Within r²SCAN, ScAg2Si2 (space group I4/mmm) is found to have a near-Fermi-level density of states (DOS, window half-width ≈ 0.2 eV) of 0.250 states/eV per atom.

Within r2SCANh, rhombohedral Al3B2As5 (space group No. 160) (+2.4% biaxial strain in (10-10), no Poisson relaxation) is found to have a calculated energy gap of 1.17 eV.

YSbO4 (space group I41/amd) was studied in r²SCAN, where its density ρ equals 5.184 g/cc, its ⟨dNN⟩ equals 1.941 Å, its lattice parameter a equals 7.224 Å, its unit-cell edge length c equals 6.742 Å and its mean distance between the antimony site and the 4 closest atoms equals 1.872 Å.

Within HSE, monoclinic Cs2K3NaH4F2 (space group No. 5) (+1% (001) biaxial strain) is found to have a calculated energy gap of 4.18 eV.

Within r²SCAN, CdHOBr (space group P63mc) (+4.5% biaxial strain in the (0001) plane) is found to have an out-of-plane strain ε⊥ for the (0001) orientation of -5.895 %.

Within HSE, orthorhombic Pb3SnSe4 (space group No. 65) is found to have a calculated direct band gap of 0.322 eV.

Within PET-OMat-S (machine-learned potential), orthorhombic Mo2RhCo (space group No. 47) is found to have a bulk modulus B0 of 250 GPa.

orthorhombic KCaI2Br (space group No. 63) was studied in GGA-PBEsol, where its static dielectric constant κ equals 7.0.

Within r2SCAN+D3(BJ), monoclinic BaCdB2O5 (space group No. 5) is found to have a directional harmonic mean hole mass ⟨1/mh*⟩⁻¹ of 2.513 m0.

tetragonal K2Mg2PSb (space group No. 99) was studied in GGA-PBEsol (remark: without LO-TO splitting), where its highest-frequency Γ mode without LO–TO splitting equals 303 cm^-1.

cubic Ba4PoTe3 (space group No. 221) was studied in GGA-PBEsol, where its average volume per atom equals 42.5 Å3/atom.

tetragonal LaCoBN (space group No. 129) was studied in MACE-MPA-0 (machine-learned potential) (remark: without LO-TO splitting), where its highest-frequency Γ mode without LO–TO splitting equals 837 cm^-1.

Within r²SCAN, hexagonal ZrNiCuAl (space group No. 187) is found to have a near-Fermi-level density of states (DOS, window half-width ≈ 0.2 eV) of 0.580 states/eV per atom.

Within GGA-PBEsol, delafossite LaCuO2 (under uniaxial strain of +2% in the [11-20] direction) is found to have an average volume per atom of 17.8 Å3/atom. When unstrained LaCuO2 (R-3m) is measured, the volume is 18.10 Å³/atom (diffraction).

Within HSE, orthorhombic ruthenium diboride (RuB2) (space group No. 59) is found to have a near-Fermi-level density of states (DOS, window half-width ≈ 0.2 eV) of 0.121 states/eV per atom.

Within PET-MAD-S 1.6 (machine-learned potential), orthorhombic GaAl2P3 (space group No. 44) is found to have a directionally averaged lattice thermal conductivity κL at 300 K of 42.49 W/(m K) and a κl,avg (300 K, no isotope scattering) of 43.53 W/(m K).

CsYIn2Br3Cl3 (space group P1) was studied in GGA-PBEsol, where its polycrystalline shear wave velocity equals 0.812 km s⁻¹ and its Debye temperature derived from elastic moduli equals 82.33 K.

cubic TiAuGa (space group No. 216) (in the HfAuGa lattice) was studied in HSEsol, where its calculated direct band gap equals 1.213 eV.

Within TASK, rhombohedral CdSiN2 (space group No. 166) (in the CdCN2 lattice) is found to have a near-Fermi-level density of states (DOS, window half-width ≈ 0.2 eV) of 0.117 states/eV per atom.

Within PET-OMat-S (machine-learned potential), monoclinic HgGa2S2Se2 (space group No. 5) (applied [100]–[010] shear of +4.5%) is found to have an energy relative to the unstrained structure of 4.425 meV/atom and a shear stress of 1.221 GPa.

Within HLE17, ReFeNi (space group P3m1) (remark: not the ground state) is found to have a total magnetic moment per atom of 0.93 μB/atom.

orthorhombic Ca2CuSi (space group No. 38) (in the Ca2IrSi lattice) was studied in HSE, where its calculated energy gap equals 0.00 eV.

orthorhombic Mg4MnSe2Te3 (space group No. 44) was studied in HISS (remark: not the ground state), where its average volume per atom equals 30.3 Å3/atom.

Within GGA-PBEsol, hexagonal LuCuAl (space group No. 194) is found to have a ρ0 × λ (∥ c) of 6.777 10⁻¹⁶ Ω m².

Within HSE, monoclinic ordered Ge0.2Si0.8C (space group No. 8) is found to have a near-Fermi-level density of states (DOS, window half-width ≈ 0.2 eV) of 0.114 states/eV per atom.

Within PET-MAD-S 1.6 (machine-learned potential), rhombohedral RbRhS2 (space group No. 166) is found to have a bulk modulus B0 of 70 GPa.

triclinic Ga3As3Te4Se2 (space group No. 2) was studied in GGA-PBEsol, where its lowest ω_opt(Γ) (< 0 if imaginary) equals -63.13 cm^-1.

hexagonal YVB4 (space group No. 191) was studied in RPA@r2SCAN, where its ΔHf equals -0.69 eV/atom.

calcia (CaO) (-2% (111) biaxial strain) was studied in AM05, where its average volume per atom equals 13.2 Å3/atom. In experiments on unstrained CaO (Fm-3m), the volume is 13.97 Å³/atom (293 K, diffraction).

TaTiRu10 (space group Imm2) was studied in HSE, where its calculated energy gap equals 0.00 eV.

Within HISS+SOC, monoclinic ZrPtS2Se2 (space group No. 12) is found to have a calculated direct band gap of 1.480 eV.

Within MACE-MPA-0+D3(BJ) (machine-learned potential), monoclinic Bi3SbTe4S2 (space group No. 6) is found to have an average volume per atom of 30.6 Å3/atom.